DFT results

EAM (force field) gives orthorhombic Zr2Fe2Al (space group Immm) (under uniaxial strain of +3% in the [100] direction, other dimensions fixed) (remark: without LO-TO splitting) a highest zone-center phonon of 328 cm⁻¹.
DSH gives NaCsSeO4 (space group I-4) a calculated band gap of 9.27 eV.
optB86b-vdW predicts that orthorhombic Nb3PtN (space group Pmmm) (remark: doubtful: it includes the strain energy of another functional's geometry) has a formation energy of -0.68 eV per atom.
PBEsol predicts that orthorhombic Rb2PdCl2FBr (space group Amm2) has a volume of 29.1 Å³ per atom.
mBEEF predicts that HgIn2Te2Se2 (space group P2) has a hole mass (harmonic mean over directions) of 0.299 m_e and an energy of mixing from HgIn2Se4 and HgIn2Te4 in the P-42m structure of 5.886 meV/atom.
vdW-DF-cx predicts that cubic NaYRuH6 (space group F-43m) ((111) in-plane biaxial strain of -2.4%) has a calculated band gap of 2.54 eV.
GW (G0W0 from HSE06) gives trigonal SrMg2PAs (space group P3m1) a calculated smallest direct gap of 3.028 eV.
PET-MAD-S 1.6+D3(BJ) (machine-learned potential) predicts that tetragonal NaCuAl2Se4 (space group I-4) (remark: without LO-TO splitting) has a highest zone-center phonon of 369 cm⁻¹.
PBEsol predicts that tetragonal TaIrCoAl (space group P4mm) has an elastic constant C13 of 181.5 GPa, an elastic constant C33 of 360.3 GPa, an elastic constant C44 of 139.9 GPa, a Drude plasma energy (mean over directions) of 5.447 eV, a Drude plasma energy (in the basal plane) of 5.317 eV and a Drude plasma energy (along c) of 5.698 eV.
PBEsol gives trigonal GaB2P3 (space group P3m1) ((0001) in-plane biaxial strain of +1.6%) a lowest optical phonon at the zone centre (negative if imaginary) of 102.7 cm⁻¹, a mean lattice thermal conductivity at 300 K of 62.32 W/(m K), a lattice thermal conductivity across the c axis at 300 K of 72.06 W/(m K), a lattice thermal conductivity along the c axis at 300 K of 42.85 W/(m K) and a mean lattice thermal conductivity at 300 K with a single isotope of each element of 66.67 W/(m K).
When Ni0.5Pt0.5 (alloy, Fm-3m) is measured, the ordered moment is 0.28 μB (for Ni, magnetic diffuse neutron scattering). AM05 predicts that rhombohedral PtNi (space group R-3m) has a density of states within about 0.2 eV of the Fermi level of 1.536 states/eV per atom, a mean Fermi velocity of 3.282 10⁵ m/s, a spin polarisation near the Fermi level of -69.41 % and a largest spin moment on one atom of 0.843 μB.
TASK gives tetragonal MoSnS4 (space group I-4) a calculated band gap of 0.27 eV.